DFT results

Ir<sub>3</sub>Ni<sub>2</sub>PtCu<sub>3</sub> in #157 / GGA-PBEsol / net spin moment 0.19 Bohr magnetons per atom
Ti<sub>2</sub>NiSn(100) in #40, 9.1-Å-thick slab / GGA-PBE / total DOS at the Fermi energy 1.071 states/eV per atom
VSn3S8 in P-3m1, sheet, 1 layer / DFT-LDA / spin polarisation of the electronic states near the Fermi level 87.89 % / largest single-site spin moment (m<sub>max</sub>) 1.018 Bohr magnetons
In8Se5S3 in Cm / PBE+D3(BJ) / electron effective mass m* 0.09 m0
Cd<sub>2</sub>Zn<sub>2</sub>SSe<sub>3</sub> in #6 / Stillinger-Weber (force field) / elastic-constant Debye temperature T<sub>D</sub> 289.8 K
wurtzite AlP in #186 / PBEsol+D3(BJ) (remark: doubtful: it includes the strain energy of another functional's geometry) / E<sub>f</sub> -0.50 eV atom⁻¹; vs experimental value: AlP (cubic, F-43m): formation enthalpy -164.4 kJ/mol (298 K)
SrMn<sub>2</sub>As<sub>2</sub> in #164, Ge-for-As substitution, substitution level 1/12 / GGA-PBEsol (remark: not the ground state) / unit-cell parameter a 3.952 Å / length of lattice vector c 7.270 Å / average distance from the impurity site to the 4 nearest atoms 2.409 Å / atomic volume change ΔΩ/Ω<sub>0</sub> 0.200 %
In<sub>2</sub>Ga<sub>3</sub>As<sub>5</sub>(100) in #119, 8.2-Å-thick slab / GGA-PBE / electron affinity (EA) 3.76 eV
Ge<sub>2</sub>Si<sub>3</sub>C<sub>3</sub>Sn<sub>2</sub> in #160, In-for-Ge substitution (site 2 of 2), x_In = 12.5% / r²SCAN / density of states within about 0.4 eV of the Fermi energy 0.093 states/eV per atom
TiSSe, Sb-for-S substitution in a sheet, substitution level 1/12 / GGA-PBEsol (remark: doubtful) / work function φ 5.46 eV
Mg<sub>2</sub>CdZnO<sub>4</sub> in #123 / GGA-PBEsol / elastic constant C<sub>44</sub> 87.40 GPa
C11b WSi<sub>2</sub>, neutral H at an interstitial site, 27-atom supercell at -2.4% (001) epitaxial strain / GGA-PBE / density of states within about 0.4 eV of the Fermi energy 0.166 states/eV per atom
InGa<sub>3</sub>Te<sub>2</sub>S<sub>2</sub> in #156, As-for-Te substitution (site 2 of 2), substitution level 1/8 / revPBE+D3(BJ) (remark: doubtful) / M<sub>tot</sub> per cell 0.001 Bohr magnetons / largest single-site spin moment (m<sub>max</sub>) 0.000 Bohr magnetons
VTaC<sub>2</sub>(10-10) in #166, 5.3-Å-thick slab / r²SCAN / computed energy gap 0.00 eV
HfTi<sub>3</sub>N<sub>2</sub> in #31, C-for-N substitution (next to 2 Hf and 4 Ti), x_C = 25% / r²SCAN / unit-cell parameter a 3.112 Å / unit-cell edge length b 10.08 Å / length of lattice vector c 5.078 Å / average distance from the impurity site to the 6 nearest atoms 2.151 Å / atomic volume change ΔΩ/Ω<sub>0</sub> 1.541 %
GeSb<sub>2</sub>Te<sub>4</sub> in #166 / AM05 / density of states within about 0.4 eV of the Fermi energy 0.455 states/eV per atom
bcc Li / GGA-PBE / density of states within about 0.4 eV of the Fermi energy 0.481 states/eV per atom / elastic constant C<sub>11</sub> 13.74 GPa / elastic constant C<sub>12</sub> 13.57 GPa / elastic constant C<sub>44</sub> 13.14 GPa; vs experimental value: C11 13.3 GPa (298 K, EBSD-coupled nanoindentation), C12 11.3 GPa (bcc, single crystal, 298 K, adiabatic), C44 8.78 GPa (bcc, single crystal, 298 K)
B<sub>6</sub>N<sub>3</sub>AsP<sub>2</sub>(10-10) in #157, 13.0-Å-thick slab / HSE06@PBE / computed energy gap 0.68 eV
ScAlGaN<sub>3</sub>(010) in #15, 13.9-Å-thick slab / GGA-PBE / mean nearest-neighbor separation 2.058 Å / z<sub>max</sub> − z<sub>min</sub> of the slab's atomic positions 12.22 Å / minimum interatomic distance 1.989 Å
TaNbP<sub>2</sub> in #44 / MACE-MPA-0 (machine-learned potential) / mean atomic volume 15.5 Å³ per atom
ScAlO<sub>3</sub>(001) in #12, 12.8-Å-thick slab / GGA-PBE / electron affinity (EA) 2.23 eV
α-MoB2 in P6/mmm / r²SCAN / unit-cell parameter a 3.019 Å / length of lattice vector c 3.328 Å; vs experimental value: a = 3.05, c = 3.11 Å (C32)
SnHf<sub>3</sub>O<sub>8</sub> in #71 / SevenNet-l3i5 (machine-learned potential) / mean atomic volume 12.7 Å³ per atom
NiCoAl in #216 / DFT-LDA / net spin moment 0.43 Bohr magnetons per atom